| Formula | Space group | System | Theory | Remark | Result | experiment |
|---|---|---|---|---|---|---|
| tetragonal cerium silicide CeSi2 | I4_1/amd, tetragonal | (110) face, 5.7 Å thick film | r2SCAN | - | calculated energy gap 0.00 eV | bulk CeSi2 (I41/amd): band gap = 0 eV (a metal, no gap) |
| copper nickel oxide CuNiO2 | - | film, in (100) orientation,, ~7 Å thick, indexed on the ordered crystal's axes, outermost Cu replaced by Ag | BEEF-vdW | - | electronic density of states near the Fermi level (within about 0.2 eV) 0.567 states/eV per atom; spin polarisation near the Fermi level -50.24 %; maximum local spin moment 0.493 μB | - |
| MgZn3SeTe3 | Cm | (010) surface, 8.5 Å film | HSE06 | - | E_surf 0.23 J m-2 | - |
| Hf4CuZn3 | P4/mmm | (110) surface, 11.4 Å film | BEEF-vdW | doubtful: it includes the strain energy of another functional's geometry | E_surf 1.80 J m-2 | - |
| trigonal lithium uranium nitride Li2UN2 | P-3m1, trigonal | V_Li^{0} defect, 30-atom cell, chemical potentials of the pure elements | HSE06 | doubtful: it includes the strain energy of another functional's geometry | formation energy 0.23 eV | - |
| SrAu2Ag2 | I4/mmm | (100) surface, 8.3 Å film | vdW-DF3-opt2 | - | electron work function 3.77 eV | - |
| orthorhombic barium calcium fluoride Ba2CaF6 | Immm, orthorhombic | (010) face, 8.9 Å thick film | PBEsol | - | calculated minimum vertical band gap 3.295 eV | - |
| orthorhombic ordered CaZn2Ga1.5Al0.5 | C222, orthorhombic | Pb_Ga defect (5-fold site), site fraction 1/9 | AM05 | - | electronic density of states near the Fermi level (within about 0.4 eV) 0.316 states/eV per atom | - |
| hexagonal lanthanum nickel silicide LaNi6Si4 | P-6m2, hexagonal | V_Si^{0} defect (9-fold site), 33-atom cell, chemical potentials of the pure elements | r2SCAN | - | formation energy 3.37 eV | - |
| orthorhombic lanthanum gold copper silicide La2AuCu4Si3 | C222, orthorhombic | Ga_Si defect (4-fold site), site fraction 1/9 | PBEsol | - | electronic density of states near the Fermi level (within about 0.4 eV) 0.457 states/eV per atom | - |
| tetragonal ScHf2Zr4Ti intermetallic | P4/mmm, tetragonal | Pb_Ti defect, site fraction 1/4 | PBEsol | - | electronic density of states near the Fermi level (within about 0.4 eV) 1.393 states/eV per atom | - |
| tetragonal CdZn2STe2 | I-4m2, tetragonal | (100) face, 8.4 Å thick film | PET-OMAD-S (machine-learned potential) | - | E_surf 0.26 J m-2 | - |
| rhombohedral Sc4Rh2CoZn intermetallic | R-3m, rhombohedral | La_Sc defect (next to 1 Co, 4 Rh, 6 Sc and 3 Zn), site fraction 1/16 | r²SCAN+SOC | - | electronic density of states near the Fermi level (within about 0.4 eV) 0.519 states/eV per atom | - |
| Y4GaAsS2 | P2/m | O substituting for S (site 2 of 2), 1 in 8 | PBEsol | - | ΔE_sub -0.42 eV | - |
| monoclinic ordered Hf0.875Ti0.125C | C2/m, monoclinic | - | HSE06 | - | electronic density of states near the Fermi level (within about 0.4 eV) 0.099 states/eV per atom | - |
| monoclinic ordered Cu2HgSiTe1.5S2.5 | Pm, monoclinic | - | PET-MAD-S 1.6+D3(BJ) (machine-learned potential) | - | Voigt–Reuss–Hill shear modulus 21.58 GPa; Young's modulus (Voigt–Reuss–Hill average) 58.21 GPa; highest zone-center phonon frequency of the computed cell 466.1 cm^-1; E_mix (ref. Cu2HgSiS4 and Cu2HgSiTe4, both Pmn21) 46.20 meV atom⁻¹; Hill-averaged Poisson ratio 0.349; vL (polycrystal) 3.959 km/s | - |